DFT results

compound  symmetry  system  method  remark  result  experiment
zinc blende ZnS  #216  +0.5% biaxial strain parallel to (001)  r2SCAN  -  computed minimum vertical band gap 2.696 eV  unstrained ZnS (zincblende, F-43m): band gap = 3.8 eV (direct)
ordered MoS$_{1.5}$Se$_{0.5}$  #164  -  LDA  -  computed band-gap energy 0.49 eV  MoS1.5Se0.5 (alloy, P63/mmc): optical gap = 1.79 eV (1 layer, photoluminescence)
KCuCl$_2$  #123  -  AM05  doubtful  hole effective mass m$_h$* harmonically averaged over directions 1.504 m0  -
MgCd$_2$ZnS$_4$  #47  at p = 3 GPa  r2SCAN  -  V/N 18.2 Å³/atom  -
ordered Cd$_{0.2}$Hg$_{0.8}$S  #119  -  PW91  -  V/N 26.9 Å³/atom  -
TlLi$_3$H$_8$N$_4$  #82  -  HSE06@PBE  -  computed minimum vertical band gap 2.703 eV  -
Fe$_3$Pt$_2$  #123  ↑↓↑↓ spin stacking of (110) planes  PBEsol  -  DOS within ~0.4 eV of E$_F$ 1.495 states/eV per atom; maximum local spin moment 2.695 μB; ΔE relative to the FM-initialized calculation 185.1 meV per Fe atom  -
monoclinic AlAuSb4O12  #10  -1.6% biaxial strain in the (010) plane  PBE  -  V/N 12.2 Å³/atom  -
Ti$_2$CoCu  #123  +1% biaxial strain parallel to (100)  LDA  -  magnetic moment 0.00 μB per atom  -
Ta$_2$Co  #140  -  LDA  doubtful: it includes the strain energy of another functional's geometry  heat of formation -0.24 eV/atom  -
Pd2InSb  Pmma  +2% biaxial strain in the (010) plane  PBE  -  DOS within ~0.2 eV of E$_F$ 0.497 states/eV per atom; strain-induced change in total energy 5.181 meV/atom; mean in-plane stress σ$_∥$ (positive = tensile) 1.796 GPa  -
HfV$_3$O$_8$  #10  -  PET-OMat-S (machine-learned potential)  without LO-TO splitting  highest optical phonon frequency at Γ 783 cm^-1  -
TaNb$_2$VO$_{10}$  #6  [010] axis strained uniaxially by +1%  r2SCAN  -  computed minimum vertical band gap 1.990 eV  -
NaLaHf$_2$O$_6$  #121  -  PBE  -  hole effective mass m$_h$* harmonically averaged over directions 1.232 m0  -
Ti$_3$V$_2$N$_5$  #71  -  PET-MAD-S 1.6 (machine-learned potential)  -  bulk modulus 277 GPa  -
LiBiZr$_2$O$_6$  #12  -  r2SCAN  -  computed minimum vertical band gap 3.118 eV  -